Calculated properties

Experiment gives Lu2Si2O7 (P43212) a = 6.562, c = 11.954 Å (293 K, diffraction). Experiment gives Lu2Si2O7 (thortveitite type, monoclinic, C2/m) a density of 6.23 g/cm³.
Q: What does DFT-r2SCAN give for lutetium pyrosilicate [P4_32_12]?
A: The unit cell dimension a is 6.556 angstrom, the c is 11.95 angstrom, the D_calc is 6.699 g cm⁻³, the avg. NN distance rNN is 1.726 angstrom and the mean interatomic distance between lutetium and its 7 nearest neighbouring atoms is 2.286 angstrom.

As measured, SiO2 (amorphous) has an ionisation energy of 9.4 eV.
Q: What does DFT-HSE06 give for the (001) surface plane of α-cristobalite silicon dioxide [P4_12_12] (7.0 Å thick)?
A: The ionization potential is 9.29 eV.

Task: estimate the PET-OMat-S (machine-learned potential) result for the (11-20) surface plane of AuAg4In [P3m1] (7.4 Å thick).
Answer: γ_surf 0.61 J m-2

Q: What does DFT-HSE06 give for the (001) surface plane of RbNaCdO2 [C2/c] (9.6 Å thick)?
A: The avg. NN distance rNN is 2.274 angstrom, the film thickness (nucleus to nucleus) is 8.603 angstrom and the min. internuclear distance is 2.009 angstrom.